compound	space group	system	functional	result	expt.
TaRh	Pmma	-	r²SCAN+rVV10	volume per atom 15.6 Å³ per atom	-
Mg3Cd3SeSTe4	Cm	1 + 1 superlattice	PET-OMat-S (machine-learned potential)	isotropic shear modulus μ (Hill approximation) 14.16 GPa; Hill Young's modulus EH 37.85 GPa; highest Gamma-point phonon wavenumber of the calculated cell 294.4 cm-1; ν (Hill average) 0.337; longitudinal wave velocity of the polycrystalline aggregate 3.592 km/s; polycrystalline transverse sound velocity 1.782 km/s	-
hexagonal BiSeCl (bismuth selenochloride)	P6_3mc	-	r²SCAN+D3(BJ)	K0 24 GPa	-
Ag3In	I4/mmm	-	DFT (r2SCAN)	a-axis length 4.211 Å; cell parameter along the c axis 8.289 Å; density 9.907 g/cc; mean nearest-neighbour distance 2.954 Å; avg. distance from In to its 12 NNs 2.962 Å	-
Hf3Ru2Ir	P4/mmm	-	WC	average DOS within approximately ±0.4 eV of the Fermi level 0.590 states/eV per atom	-
tetragonal SnNbAs	P4/nmm	-	DFT (r2SCAN)	volume per atom 20.0 Å³ per atom	-
rhombohedral AcHFI	R3m	-	r²SCAN+D3(BJ)	volume per atom 23.2 Å³ per atom	-
tetragonal SnAlAu	P4_2/mmc	1 + 1 superlattice	vdW-DF3-opt2	formation energy per atom -0.17 eV per atom	-
orthorhombic SnAg3	Imm2	-	PET-MAD-S 1.6 (machine-learned potential)	volume per atom 19.0 Å³ per atom	SnAg3 (Pmmn): volume = 18.49 Å³/atom (diffraction)
orthorhombic GaPdCoSr	Pmm2	1 + 1 superlattice	rMS-RPBEl	average DOS within approximately ±0.4 eV of the Fermi level 0.576 states/eV per atom; spin polarization near the Fermi level -34.18 %; highest spin magnetic moment among all atomic sites 1.437 μB	-
Sr6Sn2O	P-3m1	-	MACE-MPA-0 (machine-learned potential)	single-crystal elastic constant C44 13.06 GPa; highest Gamma-point phonon wavenumber of the calculated cell 215.2 cm-1; ν (Hill average) 0.235; longitudinal wave velocity of the polycrystalline aggregate 3.469 km/s; polycrystalline transverse sound velocity 2.041 km/s; θD^el 212.8 K	-
ScNbN2	R3m	-	PET-MAD-S 1.6 (machine-learned potential)	formation energy per atom -1.80 eV per atom	-